Au2Ba2AsSb in #187 by MACE-MPA-0 (machine-learned potential) -> bulk modulus 48 GPa
Cu4SrBa3O8 in #8, +1% equibiaxial strain in (010) by optPBE-vdW (remark: doubtful) -> energy relative to the unstrained cell 1.459 meV/atom
AuHgNi10 in #12, shear strain of +4.5% between the [010] and [100] directions by hybrid DFT (HSE06) (remark: doubtful: the cells may be in different spin or electronic states, so their differences needn't come from the stated change) -> density of states within about 0.4 eV of the Fermi level 0.294 states/eV per atom, spin polarisation near the Fermi level -23.96 %, largest spin moment on one atom 1.075 μB, energy relative to the unstrained cell 3.093 meV/atom, shear stress 3.279 GPa
SrSb4 in #14 by DFT-PBEsol -> shear modulus (Hill average) 6.50 GPa, Young's modulus (Hill average) 17.93 GPa, Poisson's ratio (Hill average) 0.380, longitudinal speed of sound in a polycrystal 2.595 km/s, transverse speed of sound in a polycrystal 1.143 km/s
NaCa3Ta2O9 in P-3m1 by hybrid DFT (HSE06) -> volume 13.2 Å³ per atom
CuBS2 in I-42d, +1.6% biaxial strain in the (100) plane by DFT (r2SCAN) -> energy relative to the unstrained cell 4.036 meV/atom, mean in-plane stress, positive in tension 2.913 GPa
Ni2PtCoMn2 in #99 by DFT-PBEsol -> formation energy 0.03 eV per atom
Sb10Te3 in R-3m by r2SCAN+D3(BJ) -> theoretical band gap 0.00 eV
AlPbBa2 in #160 by DFT-PBEsol -> formation energy -0.29 eV per atom
GaHgCl4 in #2 by GW (G0W0 from r2SCAN) -> theoretical smallest direct gap 5.371 eV
Sn3SiC2 in #1, at p = 5 GPa by PET-OMAD-S (machine-learned potential) -> volume 18.1 Å³ per atom
In2Au3Pd3 in #47, -0.5% uniaxial deformation along [001] by TASK (remark: doubtful: the k-mesh, or the interpolation on it, may be too coarse) -> density of states within about 0.2 eV of the Fermi level 0.340 states/eV per atom
Sn4CuAg4Au in #6, +1% equibiaxial strain in (001) by DFT-PBEsol -> volume 20.8 Å³ per atom
ZnHgMg2Te4 in #6 by DFT-PBEsol -> theoretical smallest direct gap 0.623 eV
CoIr5 in #38, up-up-down-down antiferromagnetic order by OFR2 -> density of states within about 0.4 eV of the Fermi level 1.250 states/eV per atom, largest spin moment on one atom 1.441 μB
In2Mo2C in #194 by BEEF-vdW -> formation energy 0.01 eV per atom
AuLaGe in #186 by SevenNet-l3i5 (machine-learned potential) -> volume 24.2 Å³ per atom; vs experimental value: volume 23.45 Å³/atom (diffraction)
VSe in #194, -2.4% equibiaxial strain in (10-10) by MACE-MPA-0 (machine-learned potential) (remark: not the ground state) -> energy relative to the unstrained cell 2.816 meV/atom, mean in-plane stress, positive in tension -1.071 GPa
Sc6O3N2 in #12 by hybrid DFT (HSE06) -> formation energy -2.46 eV per atom
ZrMgLiNaSe4 in #10 by DFT-PBEsol -> hole mass (harmonic mean over directions) 0.415 m_e
GaTi3 in #63, using the Ti3Pb cell parameters by r2SCAN+rVV10 (remark: doubtful: the average over energy may be far from the value at the Fermi level itself, and can even change the other way) -> density of states within about 0.2 eV of the Fermi level 0.897 states/eV per atom
wurtzite ZnS in P63mc, +3% biaxial strain in the (11-20) plane by CHGNet 0.3.0 (machine-learned potential) -> energy relative to the unstrained cell 12.30 meV/atom, mean in-plane stress, positive in tension 3.017 GPa
Ba3Nb2TiO9 in P-3m1 by vdW-DF-cx (remark: doubtful: it includes the strain energy of another functional's geometry) -> formation energy -3.38 eV per atom
NiCaSi2 in #194, +2% uniaxial deformation along [0001] by PET-OMAD-S (machine-learned potential) -> volume 17.2 Å³ per atom
Ag2RaSiS4 in #23, shear strain of +1.2% between the [010] and [001] directions by PET-MAD-S 1.6+D3(BJ) (machine-learned potential) (remark: doubtful) -> energy relative to the unstrained cell 0.021 meV/atom, shear stress 0.108 GPa
Cu7LuO12 in #204 by DFT (r2SCAN) -> density of states within about 0.4 eV of the Fermi level 0.373 states/eV per atom
NaO2Cl in Cmcm by vdW-DF2 -> elastic Debye temperature 260.2 K
MgTl2Br2Cl2 in #139 by DFT (r2SCAN) -> formation energy -1.53 eV per atom
6R-TaSe2, -0.5% equibiaxial strain in (0001) by HSEsol -> theoretical band gap 0.00 eV; vs experimental value: unstrained TaSe2 (phase not stated): band gap 0 eV (a metal, no gap)
Sn4Ag3Ni5Zr4 in #215, using the Zr4Ag3Pd5Sn4 cell parameters by DFT (r2SCAN) -> mean distance to the nearest neighbour 2.821 Å, mean distance from the Ni site to its 8 nearest neighbours 2.866 Å
HfSnGe2O8 in C2/m by DFT (r2SCAN) -> hole mass (harmonic mean over directions) 1.513 m_e, shear modulus (Hill average) 121.2 GPa, Young's modulus (Hill average) 310.6 GPa, Poisson's ratio (Hill average) 0.281, longitudinal speed of sound in a polycrystal 7.385 km/s
Ta3Ru3GeSi2 in P-62m, on the lattice of Hf3Ru3GeSi2 by hybrid DFT (HSE06) -> density of states within about 0.2 eV of the Fermi level 0.548 states/eV per atom